compound  space group  system  functional  remark  result  measured
γ-MgH2  #60  biaxially strained by -2% in the (001) plane  PBE  -  ε(0) 10.9  -
CuPt-ordered In2PAs  R3m  at 1 GPa  LDA  -  calculated Eg 0.00 eV  -
cubic AlN  #225  -  LDA  -  volume per atom 8.1 Å³ per atom  AlN (P63mc): volume = 10.43 Å³/atom (diffraction)
monoclinic ordered Ge0.8Si0.2  #12  biaxially strained by +1.6% in the (100) plane  PBE  -  longest Si–X distance (X = first-shell neighbor) 2.472 angstrom; out-of-plane strain normal to (100) -0.689 %  -
trigonal YScInN3  #164  ordered P-3m1 structure with 33% unlike-atom pairs  PBEsol  -  energy difference ΔE with respect to the P3m1 ordered configuration 0.590 meV per atom; hole conductivity effective mass (directional harmonic mean) 0.409 mₑ  -
hexagonal GeS  #186  -  r2SCAN+rVV10  doubtful: it relaxed to a cell whose proportions differ from the given one's by over 8%  lowest zone-center optical phonon frequency (negative if imaginary) 45.34 cm-1  -
Ni2Ge  P63/mmc  on the lattice of Pd2Ge  PBEsol  -  N(E) within ~0.2 eV of EF 0.882 states/eV per atom; largest on-site spin moment 0.000 Bohr magnetons  -
tetragonal Pt2NBr  #115  -  PBEsol  -  calculated density 12.45 g/cm³; mean nearest-neighbour distance 2.158 angstrom; unit cell dimension a 3.106 angstrom  -